DFT-PBE predicts that a neutral vacancy on the oxygen sublattice (VO) (site 4 of 5) in MgZn<sub>4</sub>O<sub>5</sub> in #160 (30-atom supercell) has a calculated widest gap near the Fermi level of 1.187 eV and a calculated gap between filled and empty levels of 1.187 eV. In experiments on Mg0.2Zn0.8O (wurtzite, P63mc), the band gap is 3.58 eV (film, 300 K, UV-Vis transmittance and reflectance).
PET-MAD-S 1.6 (machine-learned potential) predicts that HfTi<sub>2</sub>V<sub>2</sub>N<sub>5</sub> in #71 has an energy of formation of -1.65 eV/atom.
DFT (LDA) predicts that the (110) surface plane of AlCu in #123 (6.0 Å thin film) (remark: doubtful: it includes the strain energy of another functional's geometry) has a surface energy of 1.66 J/m2.
DFT-PBE gives a (10-11) thin film of Ti<sub>2</sub>O (thickness of about 11 Å, with substitution of the outermost Ti by Co) a mean distance to the nearest neighbour of 2.056 Å, a height between the outermost atoms of 9.685 Å and a distance from a replaced site to the nearest atom of the rest of the film of 2.170 Å.
SevenNet-0 (machine-learned potential) predicts that VNbC2 in P4/mmm has an energy of formation of -0.40 eV/atom.
PBE+D3(BJ) predicts that the (11-20) surface plane of NaBiS<sub>2</sub> in #166 (8.0 Å thin film) has an ionization energy of 4.79 eV.
DFT-PBE predicts that the (110) surface plane of LiVF<sub>4</sub> in #88 (6.9 Å thin film) has a net moment of 0.33 μB/atom.
PBE+U gives a germanium-on-aluminum substitution (GeAl) in Bi<sub>2</sub>FeAlO<sub>6</sub> in #146 (sublattice concentration 1/4) a net spin moment of the cell of 19 μB and a largest spin moment on one atom of 4.122 μB.
HSE06@PBE gives the (001) surface of Si in C2/m (14.1 Å film, hydrogen-capped) a calculated smallest direct gap of 1.583 eV. In the lab, bulk Si (Fd-3m) shows a smallest direct gap of 3.4 eV (300 K).
r²SCAN+rVV10 gives the (100) surface of anti-Ruddlesden–Popper Ca4As2O in I4/mmm (9.0 Å film) an electron affinity of 2.24 eV.
DFT-HSE06 gives a two-dimensional crystal of SnSSe in #12 (1-layer) an electron affinity of 5.14 eV.
HSEsol gives a chromium-on-molybdenum substitution (CrMo) in WMoS<sub>2</sub>Se<sub>2</sub> in #187 (sublattice concentration 1/4) (remark: doubtful: the step to a band edge, which was taken from another method's bands, may not hold here) a calculated widest gap near the Fermi level of 0.671 eV and a calculated gap between filled and empty levels of 0.671 eV. Measurements on WMoS2Se2 (alloy, P63/mmc) find an optical gap of 1.74 eV (nanostructure, UV-Vis absorbance).
DFT-r2SCAN gives the (010) surface plane of Pb<sub>3</sub>Se<sub>2</sub>Te in #11 (4.4 Å thin film) (remark: doubtful: it includes the strain energy of another functional's geometry) a surface energy of 0.24 J/m2.
DFT-r2SCAN gives a sheet of CdSn3O4 in Amm2 (1 layer) a calculated smallest direct gap of 1.784 eV.
DFT-PBE gives a neutral In-on-Ga antisite in In3GaP2As2 in Pm (32-atom cell, from the pure elements) (remark: doubtful: it includes the strain energy of another functional's geometry) a defect formation energy of 0.27 eV.
DFT-PBE predicts that the (11-20) surface plane of Al<sub>2</sub>NP in #160 (10.3 Å thin film) has an electron affinity of 4.20 eV.
DFT-PBEsol gives a lithium-on-silver substitution (LiAg) (site 4 of 4) in Ag<sub>9</sub>In<sub>2</sub>Sn in #10 (sublattice concentration 1/18) a density of states within about 0.4 eV of the Fermi level of 0.287 states/eV per atom.
DFT (LDA) gives Na<sub>2</sub>TaVO<sub>6</sub> in #146 a highest zone-centre vibration of the computed cell of 937.3 cm⁻¹.
optB88-vdW predicts that the (001) surface plane of Al (6.0 Å thin film) has a calculated band gap of 0.00 eV. In experiments on bulk Al (Fm-3m), the band gap is 0 eV (a metal, no gap).
PET-OMat-S+D3(BJ) (machine-learned potential) gives a neutral N vacancy in InN in F-43m (32-atom cell, N-rich) a defect formation energy of 1.15 eV.
PET-MAD-S 1.6 (machine-learned potential) gives Bi<sub>4</sub>Se<sub>3</sub>SI<sub>4</sub> in #6 (remark: doubtful: the cell and its end members may not have kept one structure) an energy of mixing from BiSI and BiSeI in the Pnma structure of 1.863 meV/atom.
DFT-PBEsol predicts that γ-Ca<sub>3</sub>P<sub>2</sub>O<sub>8</sub> has a calculated widest gap near the Fermi level of 5.547 eV and a calculated gap between filled and empty levels of 5.547 eV.
MACE-MPA-0 (machine-learned potential) predicts that Ni<sub>6</sub>GeAl in #123 has a volume of 11.4 Å³/atom.
DFT-r2SCAN predicts that SnGe<sub>4</sub>STe<sub>4</sub> in #8 has a calculated widest gap near the Fermi level of 0.776 eV and a calculated gap between filled and empty levels of 0.776 eV.